First-principles data

We ran r2SCAN+rVV10 on a sheet of rhombohedral yttrium monochloride [R3̄m] (1-layer slab) and found that its E_vac − E_F is 4.67 eV.
When a half-Heusler titanium nickel tin(110) slab (6.2-Å-thick slab) is calculated with DFT (PBEsol), the E_vac − E_F is 4.43 eV.
When a tetragonal CoMn₂Ni(110) slab [P4/mmm] (4.0-Å-thick slab) is calculated with DFT (PBEsol), the E_vac − E_F is 4.69 eV.
Measurements on MoTe2 (1T' (monoclinic), P21/m) find a work function of 4.5 eV (film, UPS). We ran PBE+D3(BJ) on a sheet of MoTe2 [P21/m] (3 layers) and found that its E_vac − E_F is 4.45 eV.
In experiments on CoSi (P213), the work function is 4.87 eV (polycrystal). When a FeSi-type cobalt monosilicide(001) slab (8.8-Å-thick slab) is calculated with WC, the E_vac − E_F is 4.47 eV.
When the (010) surface of PbSi2Ge3 [Imm2] (18.4 Å film) is calculated with DFT (PBE), the E_vac − E_F is 4.40 eV.
When the (001) surface of PtPdTe4 [P21/c] (10.0 Å film) is calculated with DFT (PBE), the E_vac − E_F is 3.98 eV.
When a monoclinic CoCu₄(100) slab [C2/m] (10.9-Å-thick slab) is calculated with DFT (PBEsol), the E_vac − E_F is 4.78 eV.
When the Se_Sb⁰ defect (next to 1 Se and 5 Te) in a sheet of BiSb₃Se₃Te₃ (20-atom supercell) is calculated with PBEsol+D3(BJ) (remark: doubtful), the E_vac − E_F is 5.49 eV.
We ran DFT-LDA on a tetragonal CN₄Zr₅(110) slab [I4/mmm] (9.2-Å-thick slab) and found that its E_vac − E_F is 2.89 eV.
When a hexagonal FeLiN(112̄0) slab [P6₃mc] (5.9-Å-thick slab) is calculated with PW91 (remark: doubtful), the E_vac − E_F is 2.91 eV.
We ran DFT-LDA on a monoclinic Si₄TaTi(010) slab [P2₁/m] (3.6-Å-thick slab) and found that its E_vac − E_F is 4.43 eV.